DFT results

At the PBEsol, Reuss's bound at 300 K level, LuIr2BeB (space group I4mm) shows a PBEsol Reuss bulk modulus K_R at 300 K of 148.9 GPa.
Measurements on CsCN (Pm-3m) find a formation enthalpy of -121 kJ/mol (298.15 K). According to r²SCAN, CsCN (space group Pmmn) has a ΔH_f of -0.4 eV atom⁻¹.
At the r²SCAN level, Zr2PtZn (space group Fm-3m) shows a ΔH_f of -0.6 eV atom⁻¹.
According to r2SCAN+rVV10, AlTeI (space group P63mc) has a calculated bandgap of 2.0 eV.
According to r2SCAN, from the optical spectrum, KIn2Sn2 (space group I4/mmm) has an ω_p,intra of 5.60 eV.
At the r2SCAN, of the electrons alone, at long wavelengths level, Sn3SeS2 (space group P213) shows a real part of the refractive index of 3.187 and an optical birefringence of 0.000.
According to r²SCAN, SnS2 (space group P63/mmc) (temperature: 600, doping: 20) has an n-type power factor along the best axis relative to the polycrystalline average of 1.40.
According to GGA-PBEsol, Cr2IrB2 (space group P4/mbm) has a net magnetic moment μ of 0.0 Bohr magnetons per atom.
At the r2SCAN+D4 level, Li5NCl2 (space group R-3m) shows a calculated bandgap of 2.5 eV.
According to strained cells' levels (r2SCAN, without spin-orbit coupling), ZnBe4S5 (space group Cm) (temperature: 300, bands: hse06, carriers: holes, doping: 19) has a deformation potential E_def of the valence band of 3.3 eV.
According to r2SCAN+rVV10, KPb2Cl5 (space group P21/c) has a net magnetic moment μ of 0.0 Bohr magnetons per atom.
At the r2SCAN+D4 level, Hf2Nb(SH)S5 (space group Cm) shows a crystallographic density D_x of 5.25 g/cc and an energy above the convex hull of competing phases of 136 meV/atom.
At the r2SCAN+rVV10 level, KHgSb (space group P-6m2) shows an average volume per atom of 34 Å3/atom.
When Mn3SnN (Pm-3m) is measured, the ordered moment is 2.5 μB (powder, for Mn, 250 K, neutron diffraction) and the saturation moment per atom is 0.396 μB (perovskite, ferromagnetic, per Mn atom). At the r²SCAN level, antiperovskite Mn3SnN (remark: the magnetic order is undecided) shows a highest magnetic moment on any atom of 3.17 Bohr magnetons, a magnetization of 0.00 T, an unsigned degree of spin polarisation at E_F of 0.0 % and an energetic preference for ferromagnetism over the lowest-lying alternative ordering of -195 meV per magnetic atom.
At the r2SCAN+rVV10 level, Rb3(CO3)F (space group R3m) shows a ΔH_f of -2.1 eV atom⁻¹.
According to r2SCAN+rVV10, TlCrSnS4 (space group Pm) has a highest magnetic moment on any atom of 2.75 Bohr magnetons, a magnetization of 0.00 T and an energetic preference for ferromagnetism over the lowest-lying alternative ordering of -20 meV per magnetic atom.